- CoNi3Ge2Si2 (Pm, No. 6), +3% biaxial strain parallel to (001): DFT-PBE density of states within about 0.2 eV of the Fermi level 0.317 states/eV per atom
- Pb2AsI (Amm2), at 1 GPa: HSE06@PBE calculated smallest direct gap 0.670 eV
- Pd6MnO8 (Fm-3m, No. 225), constrained to the Ni6MnO8 lattice: DFT-PBE net moment 0.18 μB per atom
- PbZn4S5 (I4/mmm, No. 139): PET-OMat-S (machine-learned potential) volume 19.2 Å³ per atom
- HfTiN2 (P-6m2): WC density of states within about 0.2 eV of the Fermi level 0.615 states/eV per atom, mean Fermi velocity 2.917 10⁵ m/s, spin polarisation near the Fermi level 13.93 %, largest spin moment on one atom 0.483 μB
- In4S5Se (C2): PBE0 (remark: doubtful: the step to a band edge, which was taken from another method's bands, may not hold here) calculated smallest direct gap 1.659 eV
- ScSbSe3 (R3m, No. 160): DFT-r2SCAN mean electron mass 0.75 electron masses
- KRbAu2 (Fm-3m): DFT-PBE lattice constant a 8.225 Å, density 6.189 g/cm³, mean distance to the nearest neighbour 3.562 Å, shortest distance from K to its first shell of neighbours 3.562 Å, longest distance from K to its first shell of neighbours 3.562 Å
- La2Sc2Si3 (P-6m2, No. 187): DFT-PBE volume 29.2 Å³ per atom
- SnPbGe2 (Pmn21), -3% biaxial strain in the (001) plane, other dimensions held: LAK density of states within about 0.2 eV of the Fermi level 0.036 states/eV per atom
- matlockite-type PbFBr, constrained to the PbFCl lattice: DFT-r2SCAN mean distance to the nearest neighbour 2.710 Å, mean distance from the Br site to its 13 nearest neighbours 3.325 Å
- K2ClBr (R-3m, No. 166), +3% strain along the [11-20] axis, no transverse cell relaxation: DFT-PBE energy relative to the unstrained cell 1.346 meV/atom, uniaxial stress, positive in tension 0.711 GPa
- YPt2Ga2 (I4/mmm, No. 139), constrained to the YPt2Si2 lattice: DFT-PBE mean distance to the nearest neighbour 2.555 Å, mean distance from the Ga site to its 5 nearest neighbours 2.441 Å
- WMoS2Se2 (P-6m2), -1% uniaxial strain along [1-100]: optB88-vdW calculated band gap 0.83 eV [experiment: WMoS2Se2 (alloy, P63/mmc): optical gap = 1.74 eV (nanostructure, UV-Vis absorbance)]
- B32 NaTl: PBE+D3(BJ) density of states within about 0.2 eV of the Fermi level 0.335 states/eV per atom, mean Fermi velocity 7.067 10⁵ m/s
- D022 TaAl3, +1% axial strain in the [110] direction: DFT-PBEsol (remark: without LO-TO splitting) top optical phonon 363 cm⁻¹